First-principles data

compound & space group & system & method & remark & result & lab value \\
\hline
ordered Sc0.75In0.25N & #139 & neutral In vacancy (V_In), 32-atom cell & DFT (r2SCAN) & - & average nearest-neighbor outward relaxation at the defect site 0.077 Å; largest atomic shift in the host crystal 0.084 Å & - \\
Fe2PtNi (110) & #47 & 6.4 Å film & WC & - & total magnetic moment per atom 1.72 μB/atom & - \\
alpha-lead orthovanadate & - & substitutional In on the Pb site (In_Pb) (8-fold site), 1 in 6 & hybrid DFT (HSE06) & - & calculated largest gap near EF 2.892 eV; calculated energy separation between the highest filled and lowest empty states 0.000 eV & - \\
TaWS2Se2 & #156 & substitutional Sb on the S site (Sb_S) (next to 3 Ta), 1 in 8 & PBE+D3(BJ) & - & cell parameter a 3.268 Å; length of lattice vector c 12.74 Å; avg. dopant–NN distance (3 neighbors) 2.871 Å; change in average atomic volume 1.513 % & - \\
MgZnSiO4 & I212121 & - & DFT (LDA) & - & CBM effective mass 0.37 m_0 & - \\
Mo3CrN4 & #187 & - & PET-OMat-S (machine-learned potential) & - & single-crystal elastic constant C44 187.6 GPa; Voigt-Reuss-Hill Poisson ratio ν_VRH 0.254; polycrystalline longitudinal elastic wave velocity vl 8.186 km s⁻¹; polycrystalline transverse sound velocity 4.698 km s⁻¹; Debye temperature derived from elastic moduli 730.7 K & - \\
monoclinic zinc tungstate & - & - & DFT-PBEsol & - & calculated largest gap near EF 2.856 eV; calculated energy separation between the highest filled and lowest empty states 2.856 eV & - \\
NbMoAl10 & R-3 & neutral Mo-on-Al antisite (next to 9 Al and 3 Nb), 48-atom cell & DFT (r2SCAN) & - & DOS near EF (about ±0.4 eV) 0.250 states/eV per atom & - \\
ordered In0.375Al0.625N & #6 & - & mBJ & - & calculated largest gap near EF 2.588 eV; calculated energy separation between the highest filled and lowest empty states 2.588 eV & - \\
GeSc2SeTe3 & Imm2 & - & rev-vdW-DF2 & - & calculated minimum vertical band gap 0.366 eV & - \\
YGa2 & - & (11-20) film, about 13 Å thick & WC & - & WF 4.29 eV & - \\
Mg3Li2Au & #164 & - & SevenNet-0 (machine-learned potential) & - & atomic volume 18.4 Å³ per atom & - \\
ordered Si0.75Ge0.25O2 & #156 & - & DFT-PBEsol & doubtful: it includes the strain energy of another functional's geometry & E_f -2.53 eV atom⁻¹ & - \\
BaSrHfTiO6 & #47 & - & MACE-MPA-0 (machine-learned potential) & doubtful: the cell and its end members may not have kept one structure & energy of mixing ΔE_mix (reference states: BaSrHf2O6 and BaSrTi2O6, both in space group Cmmm) 11.49 meV/atom & - \\
HfSiS & #129 & - & DFT (r2SCAN) & - & atomic volume 16.6 Å³ per atom & volume = 16.52 Å³/atom (diffraction) \\
disilicon dinitride oxide (110) & #36 & 14.1 Å film & DFT-PBEsol & - & ionization potential 6.76 eV & - \\
thallium gallium diselenide (100) & #140 & 11.7 Å film & DFT (r2SCAN) & - & electron affinity χ 4.81 eV & - \\
Al6SbAs5 & #157 & neutral As vacancy (V_As) (site 2 of 2), 36-atom cell & hybrid DFT (HSE06) & doubtful & calculated largest gap near EF 0.950 eV; net spin magnetic moment per cell 1 μ_B & - \\
Cd6SnSb & #123 & substitutional Al on the Sn site (Al_Sn), 1 in 4 & r2SCAN+rVV10 & doubtful: it includes the strain energy of another functional's geometry & substitution energy E_sub 0.41 eV & - \\
Ga6As5Bi & #8 & substitutional Zn on the Ga site (Zn_Ga) (site 2 of 6), 1 in 18 & vdW-DF & doubtful: it includes the strain energy of another functional's geometry & substitution energy E_sub 0.11 eV & - \\
titanium monosulfide & #194 & - & DFT-PBE & - & cell parameter a 3.258 Å; length of lattice vector c 6.467 Å; ρ_calc 4.466 g/cc; average nearest-neighbor distance 2.480 Å; shortest interatomic distance d_min 2.480 Å & a = 3.299, c = 6.38 Å (NiAs type, 298 K), density = 4.57 g/cm³ (x-ray) \\
ordered In1.5Ga0.5O3 & #146 & substitutional Sn on the In site (Sn_In) (site 3 of 3), 1 in 12 & MACE-MPA-0 (machine-learned potential) & - & substitution energy E_sub 0.16 eV & - \\
SnPtS4 & #10 & - & PET-OMat-S+D3(BJ) (machine-learned potential) & without LO-TO splitting & maximum zone-center phonon frequency (no LO-TO splitting) 336 cm-1 & - \\
gallium(II) sulfide & - & isolated sheet & DFT-PBE & - & ionization potential 6.10 eV & - \\
Cr2ReMoO12 & #6 & - & r2SCAN+rVV10 & doubtful & DOS near EF (about ±0.4 eV) 0.149 states/eV per atom & - \\
MgCdZn2O4 & #6 & - & PBE+D3(BJ) & - & E_f -1.68 eV atom⁻¹ & - \\
InSb & - & (110) film, about 9 Å thick & r2SCAN+D3(BJ) & - & ionization potential 4.79 eV & - \\
MoFePt2 (110) & #123 & 7.7 Å film & DFT-PBEsol & - & E_surf 2.72 J/m² & - \\
body-centered cubic molybdenum (001) & - & 6.3 Å film & DFT (r2SCAN) & - & WF 3.79 eV & work function = 4.53 eV (bcc, single crystal, (001) face) \\
zinc-blende niobium nitride & - & - & DFT-PBE & - & DOS near EF (about ±0.2 eV) 0.693 states/eV per atom; mean Fermi speed 3.721 10⁵ m/s & - \\
SrCaSTe & #160 & - & hybrid DFT (HSE06) & - & calculated minimum vertical band gap 3.180 eV & - \\
W2MoSi6 (110) & #139 & 9.1 Å film & DFT (r2SCAN) & - & WF 4.29 eV & - \\